Simulation summary

| Formula | Space group | Method | Remark | Bulk over shear modulus | Longitudinal sound speed [km/s] | Transverse sound speed [km/s] | Mean sound speed [km/s] | Debye temperature [K] | Minimum lattice thermal conductivity [W/(m K)] | experiment |
|---|---|---|---|---|---|---|---|---|---|---|
| WHoO₄Br | P1̄, no. 2 | r2SCAN | - | 2.21 | 3.75 | 2.00 | 2.23 | 255 | 0.64 | - |
| Mn₂CaAs₂ | P3̄m1, no. 164 | r2SCAN | - | 1.48 | 4.91 | 2.93 | 3.24 | 347 | 0.77 | Debye temperature 297 K (trigonal CaAl2Si2-type, single crystal, calorimetric, heat capacity) |
| K₃MoO₇P | C2/m, no. 12 | r2SCAN | - | 1.94 | 4.52 | 2.50 | 2.79 | 334 | 0.86 | - |
| MnMo₄Si₃ | I4/mcm, no. 140 | r2SCAN | metallic, and in good metals electrons carry most of the heat | 1.82 | 7.11 | 4.01 | 4.46 | 553 | 1.5 | - |
| MnPrSi | P4/nmm, no. 129 | r2SCAN | metallic, and in good metals electrons carry most of the heat | 1.42 | 4.94 | 2.98 | 3.29 | 353 | 0.79 | - |
| Nb₃CuO₈ | P2₁/c, no. 14 | r2SCAN | - | 2.56 | 6.17 | 3.13 | 3.50 | 461 | 1.4 | - |
| Er3Cu4Sn4 | C2/m | r2SCAN | metallic, and in good metals electrons carry most of the heat | 1.76 | 4.20 | 2.39 | 2.66 | 291 | 0.68 | - |
| Y₃AsTe₂ | P3̄m1, no. 164 | r2SCAN+rVV10 | metallic, and in good metals electrons carry most of the heat | 1.78 | 4.55 | 2.58 | 2.87 | 283 | 0.59 | - |
| AlCo₅Y₁₂ | Immm, no. 71 | r2SCAN | metallic, and in good metals electrons carry most of the heat | 1.77 | 4.33 | 2.46 | 2.73 | 280 | 0.61 | - |
| Bi₂LuO₄Cl | P4/mmm, no. 123 | r2SCAN | - | 1.86 | 3.96 | 2.22 | 2.47 | 289 | 0.72 | - |
| ScCrIr4Ga2 | P4/mmm | r2SCAN | metallic, and in good metals electrons carry most of the heat | 2.35 | 4.97 | 2.59 | 2.90 | 355 | 0.95 | - |
| Al₇Cu₁₆Dy₆ | Fm3̄m, no. 225 | r2SCAN | metallic, and in good metals electrons carry most of the heat | 1.72 | 4.84 | 2.77 | 3.08 | 365 | 0.92 | - |
| C₁₃H₁₁NO₅ | P1̄, no. 2 | r2SCAN+rVV10 | - | 2.78 | 3.90 | 1.92 | 2.16 | 304 | 0.97 | - |
| PdRhZr₂ | Amm2, no. 38 | r2SCAN | metallic, and in good metals electrons carry most of the heat | 4.52 | 4.80 | 1.98 | 2.25 | 253 | 0.70 | - |
| Ir₂Mg₄Sr | P4₂/mnm, no. 136 | r2SCAN | metallic, and in good metals electrons carry most of the heat | 2.34 | 4.08 | 2.13 | 2.38 | 259 | 0.62 | - |
| CrMo₃Hf₂ | R3̄m, no. 166 | r2SCAN | metallic, and in good metals electrons carry most of the heat | 2.91 | 4.89 | 2.38 | 2.67 | 307 | 0.80 | - |